crystal, symmetry, case, method, remark, computed band gap [eV], measured
IrOCl, P3m1, -, HSE06+D3, -, 2.29, -
AgAlGeS4, I-4, -, DD-r2SCANH, -, 3.97, -
Ca2RhPt3, R-3m, +2.25% shear strain between [1-100] and [0001], HSE06, -, 0.00, -
Ba2LuAsO6, Fm-3m, -, TASK, -, 4.67, -
Pr2Sn2O5S2, I4/mmm, constrained to the Pr2Ti2O5S2 lattice, MS0, -, 0.00, -
CaBi2SnO6, R3, +1% uniaxial strain along [11-20], HSE12, doubtful, 4.83, -
BaZn2Ge2, Fmmm, -, HSE06, -, 0.00, -
lithium metazirconate, Cmmm, -, SCAN0, -, 6.31, "Li2ZrO3 (C2/c): smallest direct gap 5.5 eV (powder, UV-vis diffuse reflectance)"
Mg2SnSe4, I-42m, -, HSE06, -, 2.74, -
GaAl7N8, Cmmm, "+2% biaxial strain in the (001) plane, other dimensions held", HSE06, -, 4.38, -
LaSc2NS2, P-3m1, -, HSE06, -, 0.00, -
Sr2YScNi4Zn2, C222, -, HSE06, -, 0.00, -
Fe3Co2Ni, P2/m, -, HSE03, doubtful: the cell isn't fully relaxed, 0.00, -
ordered MgSe0.4Te0.6, I-4m2, +0.8% strain applied along the [001] axis, HSEsol, -, 2.89, -
ordered Mg0.25Hg0.5Zn0.25O, Cm, -, HSE06, -, 0.64, -
Ca2CuSi, Amm2, -, HSE06, -, 0.00, -